Simulation summary

compound, symmetry, system, method, remark, calculated smallest direct gap [eV], experimental value
rhombohedral BiPFe2O6, R3m, "AFM, alternating (10-11) planes", LDA, -, 0.187, -
monoclinic K2SnCl6, -, -, r2SCAN, -, 3.405, -
trigonal ordered In0.125Ga0.875Se, P3m1, strained +2.4% in shear between [1-100] and [0001], PBE+D3, -, 0.814, -
orthorhombic In3P2As, Imm2, +1.5% [100] uniaxial strain, HSE06, -, 0.762, -
AlCl3, -, two-dimensional crystal, LDA, -, 5.301, -
Hf2PtSnS8, -, two-dimensional crystal, HSE06, -, 2.208, -
zinc-blende InAs, F-43m, strained +4.5% in shear between [001] and [110], PBE0, "doubtful: the step to a band edge, which was taken from another method's bands, may not hold here", 0.610, unstrained InAs (F-43m): band gap = 0.36 eV
rock-salt PbSe, Fm-3m, -, HSEsol, -, 0.773, "smallest direct gap = 0.29 eV (rocksalt, 300 K, direct)"
tetragonal BaPbZr2O6, I4mm, -, PBE0@PBE, -, 5.999, -
orthorhombic ordered PbTi0.5Hf0.5O3, Amm2, -, GW (G0W0 from PBE), -, 2.939, -
trigonal ordered In0.25Al0.75N, P3m1, -1% equibiaxial strain in (0001), TASK, -, 2.253, -
KNaH4N2, Pm, at 3 GPa, HSE06@PBE, -, 3.469, -
monoclinic ordered Sn0.25Ge0.75Se0.5Te0.5, Pm, -, rVV10, -, 0.639, -
BaMgTi2O6, Pmm2, -, GW (G0W0 from PBE), -, 5.164, -
tetragonal ordered In0.5Ga0.5N, I-42d, -, HSE06, -, 1.504, "In0.5Ga0.5N (alloy, wurtzite, P63mc): band gap = 1.75 eV (film, 295 K, optical absorption)"
monoclinic CaCu2ZrS4, Pc, +3.6% equibiaxial strain in (100), PBEsol, -, 0.727, -